Computed values

orthorhombic TiAg3Al8 [C222] was studied in SCAN, where its calculated band gap equals 0.00 eV. tetragonal Ba2SbF [P4/mmm] was studied in PBEsol, where its bulk modulus equals 36 GPa. Within PBEsol, monoclinic PtPdAu2 [P2/m] (-1.5% uniaxial strain along [100]) is found to have a longest distance from Pd to its first shell of neighbours of 2.837 Å and a mean transverse strain of 0.553 %. Within PET-OMat-S (machine-learned potential), monoclinic TiNbN2 [P2/m] is found to have a formation energy of -1.36 eV per atom. hexagonal ordered Si0.5Ge0.5 [P6_3/mmc] was studied in PBE, where its bulk modulus equals 74 GPa. TiSO5 [Pnma] (-1.6% biaxial strain in the (100) plane) was studied in PBE, where its longest distance from S to its first shell of neighbours equals 1.483 Å and its strain normal to the (100) plane equals 1.109 %. Within r2SCAN, rutile germanium(IV) oxide [P4_2/mnm] (+3% biaxial strain in the (001) plane) is found to have a volume of 9.8 Å³ per atom. When unstrained GeO2 (P42/mnm) is measured, the volume is 9.23 Å³/atom (diffraction). rock salt indium(II) selenide was studied in PET-MAD-S 1.6 (machine-learned potential), where its volume equals 25.2 Å³ per atom. cubic Co2Zn11 [I-43m] was studied in PBE, where its calculated band gap equals 0.00 eV. rhombohedral Pt3CuAl4 [R3] was studied in EAM (force field), where its volume equals 14.9 Å³ per atom. Within PBE, brownmillerite-type Sr2In2O5 (-3% uniaxial strain along [001]) is found to have a longest distance from O to its first shell of neighbours of 2.135 Å and a mean transverse strain of 0.868 %. Within LDA, trigonal Pb2SnI6 [P-3m1] is found to have a bulk modulus of 25 GPa. orthorhombic ordered Ca0.5Sr0.5HfO3 [Amm2] was studied in PBE, where its formation energy equals -3.41 eV per atom. Within PBE, a nanosheet of VNbS4 (+1% uniaxial strain along a shortest lattice vector) is found to have a lattice constant a of 3.315 Å, a lattice constant b of 5.646 Å, a mean distance to the nearest neighbour of 2.412 Å, a height between the outermost atoms of 3.095 Å, a shortest distance from S to its first shell of neighbours of 2.400 Å and a longest distance from S to its first shell of neighbours of 2.471 Å. Within PBE, orthorhombic PdHg2Zn [Pmm2] is found to have a density of states within about 0.2 eV of the Fermi level of 0.372 states/eV per atom. Within MACE-MPA-0 (machine-learned potential), trigonal ordered In0.5Ga0.5N [P3m1] is found to have an elastic constant C44 of 51.86 GPa, a Poisson's ratio (Hill average) of 0.275, a Vickers hardness (empirical estimate) of 9.369 GPa, a longitudinal speed of sound in a polycrystal of 5.595 km/s, a transverse speed of sound in a polycrystal of 3.118 km/s and an elastic Debye temperature of 430.7 K. trigonal ordered WS0.75Se1.25 [P3m1] was studied in r²SCAN+D3(BJ), where its lattice constant a equals 3.248 Å, its lattice constant c equals 25.66 Å, its density equals 8.687 g/cm³, its mean distance to the nearest neighbour equals 2.479 Å, its shortest distance from S to its first shell of neighbours equals 2.415 Å and its longest distance from S to its first shell of neighbours equals 2.423 Å. Within EAM (force field), monoclinic Fe7Co [C2/m] (-1.5% uniaxial strain along [001]) is found to have a volume of 11.5 Å³ per atom. Mg2Zn2STe3 [Pm] (+1.6% biaxial strain in the (001) plane, other dimensions held) was studied in PBE+D3(BJ), where its calculated smallest direct gap equals 0.567 eV. tetradymite-type Bi2SeTe2 [R-3m] was studied in PET-OMat-S (machine-learned potential) (remark: doubtful: it includes the strain energy of another functional's geometry), where its formation energy equals -0.29 eV per atom. In experiments on it, the formation enthalpy is -101.6 kJ/mol (powder, 298 K, EMF of concentration cells). Within optB86b-vdW, γ-sodium ferrite (started as P212121) (remark: not the ground state) is found to have a magnetic moment of 1.24 μB per atom. Experimentally, NaFeO2 (R-3m) has a saturation moment per atom of 1.25 μB (in a saturating field, pulsed-field magnetization to 25 T). Within SevenNet-l3i5 (machine-learned potential), monoclinic hafnium(IV) oxide is found to have a volume of 11.7 Å³ per atom. In experiments on it, the volume is 11.53 Å³/atom (diffraction). trigonal elemental selenium (Se) [P3_121] was studied in HSE06, where its calculated band gap equals 1.03 eV. As measured, it has a band gap of 1.75 eV (300 K). orthorhombic ordered Mg0.25Cd0.5Zn0.25O [Amm2] (-2.4% biaxial strain in the (001) plane) was studied in PBEsol, where its energy relative to the unstrained cell equals 4.008 meV/atom and its mean in-plane stress, positive in tension equals -1.812 GPa.